{"compound": "HfZr2CrF12", "space_group": "No. 166", "system": "under biaxial strain of +1.2% in the (0001) plane", "method": "DFT (PBEsol)", "lattice constant a [Å]": 5.953, "lattice constant c [Å]": 28.03, "density [g/cm³]": 3.711, "mean distance to the nearest neighbour [Å]": 2.021, "shortest distance from Cr to its first shell of neighbours [Å]": 2.149, "longest distance from Cr to its first shell of neighbours [Å]": 2.149}
{"compound": "Bi2Te3", "system": "sheet", "method": "DFT (LDA)", "lattice constant a [Å]": 4.298, "mean distance to the nearest neighbour [Å]": 3.051, "height between the outermost atoms [Å]": 7.458}
{"compound": "TiSiC2", "space_group": "No. 186", "method": "DFT (LDA)", "lattice constant a [Å]": 3.151, "lattice constant c [Å]": 10.58, "density [g/cm³]": 3.649, "mean distance to the nearest neighbour [Å]": 1.919}
{"compound": "GaAl2AsSb2", "space_group": "Imm2", "method": "DFT (PBEsol)", "lattice constant a [Å]": 4.247, "lattice constant b [Å]": 12.72, "lattice constant c [Å]": 5.983, "density [g/cm³]": 4.543, "mean distance to the nearest neighbour [Å]": 2.532}
{"compound": "ordered Ga0.5Al0.5Sb", "space_group": "No. 115", "method": "DFT (PBE)", "lattice constant a [Å]": 4.400, "lattice constant c [Å]": 6.195, "density [g/cm³]": 4.710, "mean distance to the nearest neighbour [Å]": 2.690}
{"compound": "ordered Na0.5Li0.5S", "space_group": "No. 156", "system": "under biaxial strain of +1.5% in the (0001) plane", "method": "DFT (PBEsol)", "lattice constant a [Å]": 4.284, "lattice constant c [Å]": 9.791, "density [g/cm³]": 2.007, "mean distance to the nearest neighbour [Å]": 2.457, "shortest distance from Na to its first shell of neighbours [Å]": 2.700, "longest distance from Na to its first shell of neighbours [Å]": 2.885}
{"compound": "WTiSi2", "space_group": "No. 26", "system": "under biaxial strain of +2% in the (001) plane", "method": "DFT (PBEsol)", "lattice constant a [Å]": 4.003, "lattice constant b [Å]": 4.912, "lattice constant c [Å]": 5.880, "density [g/cm³]": 8.269, "mean distance to the nearest neighbour [Å]": 2.530, "shortest distance from Ti to its first shell of neighbours [Å]": 2.540}
{"compound": "CaNi8Si3", "space_group": "C2/c", "method": "DFT (PBE)", "lattice constant a [Å]": 6.310, "lattice constant b [Å]": 13.64, "lattice constant c [Å]": 7.484, "β of the conventional cell [°]": 113.5}
{"compound": "rock-salt SnP", "space_group": "Fm-3m", "method": "DFT (PBEsol)", "lattice constant a [Å]": 5.515, "density [g/cm³]": 5.928, "mean distance to the nearest neighbour [Å]": 2.757, "shortest distance from P to its first shell of neighbours [Å]": 2.757, "longest distance from P to its first shell of neighbours [Å]": 2.757, "experimental value": "a = 5.536 Å (NaCl type, high-pressure phase quenched to ambient, powder X-ray diffraction), density 5.86 g/cm³ (NaCl type, high-pressure phase quenched to ambient, powder X-ray diffraction)"}
{"compound": "LaScBr4Cl2", "space_group": "No. 6", "system": "[001] axis strained uniaxially by -1.5%", "method": "DFT (r2SCAN)", "remark": "doubtful: the cell may not be fully relaxed", "lattice constant a [Å]": 8.231, "lattice constant b [Å]": 3.815, "lattice constant c [Å]": 8.614, "density [g/cm³]": 3.860, "mean distance to the nearest neighbour [Å]": 2.800, "shortest distance from La to its first shell of neighbours [Å]": 2.809}
{"compound": "L10 NiCu", "space_group": "P4/mmm", "method": "DFT (PBE)", "lattice constant a [Å]": 2.506, "lattice constant c [Å]": 3.610, "density [g/cm³]": 8.951, "mean distance to the nearest neighbour [Å]": 2.506}
{"compound": "cubic hafnium(IV) oxide", "space_group": "No. 225", "system": "external pressure of 16 GPa", "method": "DFT (PBEsol)", "remark": "doubtful", "lattice constant a [Å]": 4.959, "mean distance to the nearest neighbour [Å]": 2.147, "mean distance from the Hf site to its 8 nearest neighbours [Å]": 2.147, "experimental value": "HfO2 (cubic, Fm-3m) at ambient pressure: a = 5.11 Å"}
{"compound": "ordered MoS1.25Se0.75", "space_group": "No. 156", "method": "rev-vdW-DF2", "lattice constant a [Å]": 3.216, "lattice constant c [Å]": 25.17, "density [g/cm³]": 5.750, "mean distance to the nearest neighbour [Å]": 2.444, "shortest distance from Mo to its first shell of neighbours [Å]": 2.412, "longest distance from Mo to its first shell of neighbours [Å]": 2.531}
{"compound": "ordered Zr0.5Ti0.5N", "space_group": "No. 123", "system": "under biaxial strain of -1.2% in the (001) plane", "method": "DFT (PBE)", "lattice constant a [Å]": 3.113, "lattice constant c [Å]": 4.461, "density [g/cm³]": 6.419, "mean distance to the nearest neighbour [Å]": 2.201, "shortest distance from Ti to its first shell of neighbours [Å]": 2.201, "longest distance from Ti to its first shell of neighbours [Å]": 2.231}
{"compound": "PbO", "space_group": "P4/nmm", "method": "rVV10", "lattice constant a [Å]": 4.081, "lattice constant c [Å]": 4.992, "density [g/cm³]": 8.916, "mean distance to the nearest neighbour [Å]": 2.364, "experimental value": "a = 3.976, c = 5.023 Å (tetragonal), density 9.35 g/cm³ (red, tetragonal (litharge), 303 K, X-ray)"}
{"compound": "Hf2Pb3C3Sn2", "space_group": "No. 160", "system": "external pressure of 2 GPa", "method": "DFT (LDA)", "lattice constant a [Å]": 3.427, "lattice constant c [Å]": 58.77, "density [g/cm³]": 10.43, "mean distance to the nearest neighbour [Å]": 2.364, "shortest distance from Pb to its first shell of neighbours [Å]": 2.181, "longest distance from Pb to its first shell of neighbours [Å]": 2.235}
{"compound": "Sc2H3P3O9", "space_group": "No. 176", "method": "DFT (PBE)", "lattice constant a [Å]": 8.543, "lattice constant c [Å]": 7.801, "density [g/cm³]": 2.222, "mean distance to the nearest neighbour [Å]": 1.551, "shortest distance from O to its first shell of neighbours [Å]": 1.532, "longest distance from O to its first shell of neighbours [Å]": 1.556, "experimental value": "a = 8.306, c = 7.697 Å (293 K, diffraction)"}
{"compound": "ordered Hf0.75Zr0.25S2", "space_group": "No. 10", "method": "PBE+D3(BJ)", "lattice constant a [Å]": 8.485, "lattice constant b [Å]": 3.609, "lattice constant c [Å]": 8.489, "density [g/cm³]": 5.662, "mean distance to the nearest neighbour [Å]": 2.536, "β of the conventional cell [°]": 94.78}
{"compound": "Dy4GdGa3", "space_group": "No. 140", "method": "PBE+U", "lattice constant a [Å]": 7.614, "lattice constant c [Å]": 14.32}
{"compound": "Ti2CO", "space_group": "No. 166", "system": "under biaxial strain of -1% in the (11-20) plane", "method": "DFT (PBEsol)", "lattice constant a [Å]": 2.988, "lattice constant c [Å]": 14.87, "density [g/cm³]": 5.320, "mean distance to the nearest neighbour [Å]": 2.093, "shortest distance from C to its first shell of neighbours [Å]": 2.066, "longest distance from C to its first shell of neighbours [Å]": 2.077}
{"compound": "Sr2H2ClBr", "space_group": "No. 99", "method": "DFT (PBEsol)", "lattice constant a [Å]": 4.112, "lattice constant c [Å]": 7.076, "density [g/cm³]": 4.061, "mean distance to the nearest neighbour [Å]": 2.678, "shortest distance from H to its first shell of neighbours [Å]": 2.459, "longest distance from H to its first shell of neighbours [Å]": 2.484}
{"compound": "ordered Hf0.5Ti0.5TaSi4", "space_group": "No. 6", "system": "under biaxial strain of -2.4% in the (001) plane", "method": "DFT (r2SCAN)", "lattice constant a [Å]": 6.965, "lattice constant b [Å]": 3.499, "lattice constant c [Å]": 7.405, "density [g/cm³]": 7.696, "mean distance to the nearest neighbour [Å]": 2.472, "shortest distance from Ti to its first shell of neighbours [Å]": 2.527}
{"compound": "Y2Ni3PCl", "space_group": "No. 160", "system": "[0001] axis strained uniaxially by -1%", "method": "DFT (PBE)", "lattice constant a [Å]": 5.350, "lattice constant c [Å]": 14.89, "density [g/cm³]": 5.673, "mean distance to the nearest neighbour [Å]": 2.390, "shortest distance from Y to its first shell of neighbours [Å]": 2.713, "longest distance from Y to its first shell of neighbours [Å]": 3.188}
{"compound": "Cu2PbO2", "space_group": "No. 15", "system": "under biaxial strain of -1.5% in the (010) plane", "method": "DFT (r2SCAN)", "lattice constant a [Å]": 8.024, "lattice constant b [Å]": 8.522, "lattice constant c [Å]": 5.916, "density [g/cm³]": 8.143, "mean distance to the nearest neighbour [Å]": 1.930, "shortest distance from Pb to its first shell of neighbours [Å]": 2.276, "experimental value": "Cu2PbO2 (C2/c): a = 8.223, b = 8.289, c = 6.015 Å (diffraction, on the paper's own axes)"}
{"compound": "PtAu", "space_group": "No. 187", "method": "DFT (PBE)", "lattice constant a [Å]": 2.825, "lattice constant c [Å]": 4.846, "density [g/cm³]": 19.44, "mean distance to the nearest neighbour [Å]": 2.825, "shortest distance from Au to another atom [Å]": 2.825}
{"compound": "Pb4SnS2Te3", "space_group": "C2/m", "system": "-0.5% biaxial strain in the (001) plane", "method": "DFT (PBEsol)", "lattice constant a [Å]": 13.76, "lattice constant b [Å]": 6.205, "lattice constant c [Å]": 9.783, "density [g/cm³]": 7.806, "mean distance to the nearest neighbour [Å]": 2.980, "shortest distance from Te to its first shell of neighbours [Å]": 3.102}
{"compound": "beta-bismuth(III) fluoride", "method": "DFT (PBE)", "lattice constant a [Å]": 6.549, "lattice constant b [Å]": 7.105, "lattice constant c [Å]": 5.098, "density [g/cm³]": 7.447, "mean distance to the nearest neighbour [Å]": 2.324, "shortest distance from Bi to another atom [Å]": 2.263, "experimental value": "a = 6.56, b = 7.017, c = 4.845 Å (powder XRD, on the paper's own axes); BiF3 (cubic D03 type, Fm-3m): density 8.73 g/cm³"}
{"compound": "Cd3F2Br4", "space_group": "No. 139", "system": "under biaxial strain of +0.8% in the (001) plane", "method": "DFT (PBEsol)", "lattice constant a [Å]": 7.984, "lattice constant c [Å]": 8.460, "density [g/cm³]": 4.279, "mean distance to the nearest neighbour [Å]": 2.410, "shortest distance from F to its first shell of neighbours [Å]": 2.115, "longest distance from F to its first shell of neighbours [Å]": 2.115}
{"compound": "Nb2TiVO8", "space_group": "No. 8", "system": "under biaxial strain of -1.6% in the (001) plane", "method": "DFT (PBEsol)", "lattice constant a [Å]": 12.03, "lattice constant b [Å]": 3.838, "lattice constant c [Å]": 6.639, "density [g/cm³]": 4.657, "mean distance to the nearest neighbour [Å]": 1.881, "shortest distance from V to its first shell of neighbours [Å]": 1.850}
{"compound": "CuMg4As3", "space_group": "No. 187", "system": "external pressure of 2 GPa", "method": "DFT (PBEsol)", "lattice constant a [Å]": 4.363, "lattice constant c [Å]": 9.810, "density [g/cm³]": 3.958, "mean distance to the nearest neighbour [Å]": 2.621, "shortest distance from As to its first shell of neighbours [Å]": 2.519, "longest distance from As to its first shell of neighbours [Å]": 2.603}
{"compound": "Ag2MnGe2O6", "space_group": "No. 43", "method": "PBE+U", "lattice constant a [Å]": 8.184, "lattice constant b [Å]": 22.25, "lattice constant c [Å]": 7.659}
{"compound": "ZrTa5C6", "space_group": "No. 164", "system": "under biaxial strain of -1% in the (0001) plane", "method": "DFT (PBE)", "lattice constant a [Å]": 3.160, "lattice constant c [Å]": 15.75, "density [g/cm³]": 13.03, "mean distance to the nearest neighbour [Å]": 2.237, "shortest distance from Ta to its first shell of neighbours [Å]": 2.220, "longest distance from Ta to its first shell of neighbours [Å]": 2.243}